At the MACE-MPA-0 (machine-learned potential) level, BaSrMg4Cu2In2 [No. 99] (1 + 1 superlattice) shows a heat of formation of -0.17 eV/atom.
At the GFN1-xTB (tight binding) level, AgCu2I2Br2 [No. 111] (2 + 2 superlattice) shows an average volume per atom of 31.2 A^3/atom.
According to PET-OMat-S (machine-learned potential), SrEu2Bi2 [P-3m1] has a stiffness matrix element C44 of 16.05 GPa, a highest zone-center phonon frequency of the computed cell of 94.36 cm⁻¹, a Poisson's ratio (Hill) of 0.297, a polycrystalline longitudinal sound velocity of 2.627 km/s, a polycrystalline transverse sound velocity of 1.411 km/s and a ΘD (elastic) of 137.8 K.
At the PET-OMat-S (machine-learned potential) level, Pd3In [Pm-3m] shows an average volume per atom of 16.4 A^3/atom.
According to MACE-MPA-0 (machine-learned potential), LiPdCu6 [No. 129] (2 + 2 superlattice) has a heat of formation of -0.08 eV/atom.
According to LDA, Mg2NiAl [No. 194] has an average DOS within approximately ±0.4 eV of the Fermi level of 0.360 states/eV per atom.
At the TASK level, indium monobromide (InBr) [No. 225] shows a mh* (harmonic average over directions) of 0.306 m_e.
At the r²SCAN level, Ti2In2N [No. 166] shows an average volume per atom of 16.5 A^3/atom.
At the RPA@r2SCAN level, Mo2NiPt [No. 25] (1 + 1 superlattice) shows a heat of formation of -0.19 eV/atom.
At the PET-OMAD-S (machine-learned potential) level, NiAs-type SnCu shows an average volume per atom of 18.2 A^3/atom. When SnCu (P63/mmc) is measured, the volume is 19.33 Å³/atom (diffraction).
According to DD-RSH-CAM, BaSrMg2P2H2 [P3m1] (1 + 1 superlattice) has a calculated band-gap energy of 2.46 eV.
At the SevenNet-l3i5 (machine-learned potential) level, LaMnGa [No. 129] shows a shear modulus (VRH average) of 13.01 GPa, a Young's modulus (Voigt–Reuss–Hill average) of 35.45 GPa, a stiffness matrix element C11 of 58.86 GPa, a stiffness matrix element C12 of 23.02 GPa, a stiffness matrix element C13 of 46.06 GPa and a stiffness matrix element C33 of 69.50 GPa.
According to WC, ScCuSi [No. 194] (remark: doubtful: it includes the strain energy of another functional's geometry) has a heat of formation of -0.67 eV/atom.
According to optB88-vdW, CuAgO3 [No. 3] (2 + 2 superlattice) (remark: doubtful: it includes the strain energy of another functional's geometry) has a heat of formation of -0.42 eV/atom.
According to r²SCAN, HfZrTeSe [Pm] (1 + 1 superlattice) has an average volume per atom of 22.5 A^3/atom.
At the GGA-PBEsol level, sodium iron trifluoride (NaFeF3) [No. 63] shows a magnetization M of 0.80 Bohr magnetons per atom.